Compound & Symmetry & Case & measured & Functional & Remark & Result \\
\hline
monoclinic SiSn & C2/c, #15 & (001) plane strained biaxially by -1% & - & HSE06 & - & calculated band gap 0.9 eV \\
WZ GaAs & - & - & GaAs (P63mc): highest zone-centre phonon 267 cm⁻¹ (nanostructure, Raman scattering at room temperature) & PBEsol & without LO-TO splitting & highest zone-center phonon 264 cm⁻¹ \\
rhombohedral NaSbTe2 & R-3m, #166 & - & NaSbTe2 (alloy, Fm-3m): band gap 0.47 eV & GLLB-SC & - & calculated band gap 1.4 eV \\
gamma-Si3N4 & - & +1.8% shear deformation between [001] and [110] & unstrained Si3N4 (γ, spinel, Fd-3m): band gap 5.05 eV & AM05 & - & calculated smallest direct gap 3.010 eV \\
orthorhombic Ti2NF2Cl & Pmmm, #47 & - & - & PBEsol & - & volume 13 Å³ per atom \\
orthorhombic SnGe7 & Amm2, #38 & -2% axial strain in the [100] direction & - & optB88-vdW & - & density of states within about 0.2 eV of the Fermi level 0.060 states/eV per atom; energy relative to the unstrained cell 2.595 meV/atom; uniaxial stress, positive in tension -1.693 GPa \\
GaAlPSb & P3m1 & on the lattice of GaAlAsSb & - & PBE & - & elastic constant C44 27.42 GPa \\
rhombohedral TaNbFe4Al2 & R-3m, #166 & - & - & PBE & - & formation energy -0.4 eV per atom \\
trigonal InGa3Te4 & P3m1, #156 & keeping the InGa3Se4 lattice & - & r2SCAN+rVV10+SOC & doubtful: so small a gap may close between the k-points & calculated band gap 0.0 eV \\
orthorhombic NiCu3 & Cmmm, #65 & (100) plane strained biaxially by -1.2% & - & PBEsol & - & density of states within about 0.2 eV of the Fermi level 0.499 states/eV per atom; mean Fermi velocity 4.971 10⁵ m/s; energy relative to the unstrained cell 3.138 meV/atom; mean in-plane stress, positive in tension -3.615 GPa \\
cubic Ba3SrO4 & Pm-3m, #221 & +0.75% shear deformation between [110] and [001] & - & PBE0@PBE & - & calculated smallest direct gap 4.407 eV \\
SnSSe & - & sheet & - & LDA & - & lowest optical phonon at the zone centre (negative if imaginary) -90.05 cm⁻¹ \\
triclinic GdTeO3F & P-1, #2 & - & - & PBE+U & - & lattice constant a 4.526 Å; lattice constant b 6.855 Å; lattice constant c 7.225 Å \\
monoclinic Fe7Co5Ni2 & P2/m, #10 & (001) plane strained biaxially by -1% & - & LDA & - & magnetic moment 2.1 μB per atom \\
rhombohedral HgCdSTe & R3m, #160 & - & - & PBE & - & formation energy -0.3 eV per atom \\
hexagonal diamond Si & P6_3/mmc, #194 & - & Si (Fd-3m): bulk modulus 98 GPa (isothermal) & Tersoff (force field) & - & bulk modulus 98 GPa \\
cubic Laves phase Au2Pb & - & (001) plane strained biaxially by +2% & unstrained Au2Pb (Fd-3m): volume 20.75 Å³/atom (diffraction) & PET-OMat-S (machine-learned potential) & - & volume 22 Å³ per atom \\
hexagonal Li4CuAsF3 & P6/mmm, #191 & +2.4% shear deformation between [0001] and [11-20] & - & PBEsol & - & calculated band gap 0.0 eV \\
cubic K3SbTe4 & I-43m, #217 & - & - & MACE-MPA-0 (machine-learned potential) & - & bulk modulus 10 GPa \\
CdMnTe2 & I-42d & - & Cd0.5Mn0.5Te (alloy, zincblende, F-43m): bulk modulus 40 GPa (ultrasonic) & PBE & not the ground state & bulk modulus 37 GPa \\
tetragonal NiIn2O4 & I4/mmm, #139 & - & - & PET-OMat-S (machine-learned potential) & - & lowest optical phonon at the zone centre (negative if imaginary) -209.5 cm⁻¹ \\
tetragonal HfSiTe & P4/nmm, #129 & +1.5% axial strain in the [110] direction & - & LDA & - & density of states within about 0.2 eV of the Fermi level 0.154 states/eV per atom \\
orthorhombic InAl6N5As2 & Imm2, #44 & - & - & PET-MAD-S 1.6 (machine-learned potential) & - & volume 14 Å³ per atom \\
monoclinic Fe2CoPdNi4 & C2/m, #12 & - & - & PBE & - & magnetic moment 1.3 μB per atom \\
HfTiS4 & P-3m1 & +1.2% uniaxial strain along [0001] & - & PET-MAD-S 1.6+D3(BJ) (machine-learned potential) & without LO-TO splitting & highest zone-center phonon 374 cm⁻¹ \\
cubic AuIn & Fm-3m, #225 & - & - & PET-OMat-S (machine-learned potential) & - & energy relative to the P4/mmm structure -70.02 meV/atom \\
cubic Ni4N & P-43m, #215 & - & - & LAK & - & density of states within about 0.2 eV of the Fermi level 0.828 states/eV per atom \\
rhombohedral K2ClBr & R-3m, #166 & - & - & GW (G0W0@PBE) & - & calculated band gap 7.3 eV \\
tetragonal ZrO2 & - & (100) plane strained biaxially by -4.5% & unstrained ZrO2 (tetragonal, P42/nmc): band gap 5.8 eV & HSE06@PBE & - & calculated band gap 5.8 eV \\
V2TaNbO8 & C2/m & -1.5% biaxial strain in the (100) plane & - & LDA & - & longest distance from O to its first shell of neighbours 2.000 Å; strain normal to the (100) plane 1.906 % \\
cubic perovskite PbZrO3 & - & relaxed from Pm-3m & - & r²SCAN & - & formation energy -2.7 eV per atom \\
Al2NCl & - & two-dimensional structure, in-plane εxx = εyy = +1.5% & - & PBE & - & electron affinity 2.8 eV \\